Computed values

Formula & Space group & System & Functional & Remark & Result & observed \\
\hline
ordered In2Te0.5S2.5 & - & isolated sheet & PBE & doubtful: the cell and its end members may not have kept one structure & alloy formation energy referenced to the corresponding In2S3 and In2Te3 sheets 40.88 meV per atom & - \\
Cs2TeBr5Cl & I4mm & - & PBEsol & - & cell volume per atom 35 Å³/atom & - \\
NiPdGeSi & Pmn21 & (100) slab, film thickness 6.8 Å & AM05 & - & density of states within about 0.2 eV of the Fermi energy 0.372 states/eV per atom & - \\
Ag2NiPd & Pmmm & - & PET-OMat-S (machine-learned potential) & - & B_0 127 GPa & - \\
TiN & - & neutral O_i, 32-site supercell & PBEsol & doubtful: the k-mesh, or the interpolation on it, may be too coarse & density of states within about 0.4 eV of the Fermi energy 0.409 states/eV per atom & - \\
In4CdZnO8 & F-43m & - & mBJ & doubtful & hole effective mass m_h* harmonically averaged over directions 3.220 mₑ & - \\
zinc-blende ZnSe & F-43m & - & PBEsol & - & unit-cell parameter a 5.641 Å; D_calc 5.341 g/cm3; average nearest-neighbor distance ⟨d_NN⟩ 2.443 Å; Se–neighbour distance averaged over the 4 closest atoms 2.443 Å & a = 5.667 Å (cubic), density 5.26 g/cm³ (300 K) \\
ordered Sn0.5Ge0.5 & P63/mmc & (10-10) slab, film thickness 10.1 Å & PBE & - & calculated band gap 0.0 eV & - \\
Al2InN3 & P3m1 & Pb_Al (site 2 of 4), 25% Pb doping & r2SCAN & - & total magnetic moment per cell 0.975 μB; maximum spin magnetic moment on a single atom 0.373 μB & - \\
La2Cl3Br3 & Pm & - & PBEsol & - & static dielectric constant κ 9 & - \\
BiLi5 & R32 & neutral V_Bi, 24-site supercell & PBE & - & average outward displacement of the defect's nearest neighbors -0.015 Å; largest host-atom relaxation distance 0.062 Å & - \\
orthorhombic GeSe & - & isolated sheet, 4L & LDA & - & electron affinity χ 4.0 eV & GeSe (Pnma): electron affinity 4.27 eV (ionisation energy less the band gap) \\
corundum V2O3 & R-3c & - & PBE & - & maximum spin magnetic moment on a single atom 1.200 μB & ordered moment 1.2 μB (for V) \\
Nb3CN2 & C2/m & (100) surface, 14.1 Å film & LDA & doubtful: it includes the strain energy of another functional's geometry & surface energy γ 3.4 J/m^2 & - \\
Al2B3As4P & Cm & - & PET-MAD-S 1.6+D3(BJ) (machine-learned potential) & - & Hill shear modulus 74.27 GPa; E_Hill 179.2 GPa; Γ-point frequency of the computational cell's topmost phonon branch 663.2 cm^-1; alloy formation enthalpy from the Cm parent compounds Al2B3P5 and Al2B3As5 16.04 meV per atom; Voigt-Reuss-Hill Poisson ratio ν_VRH 0.206; Vickers hardness H_V from an empirical formula 11.21 GPa & - \\
Sn3WS8 & R-3m & - & PBE & - & unit-cell parameter a 7.511 Å; c-axis length 17.87 Å & - \\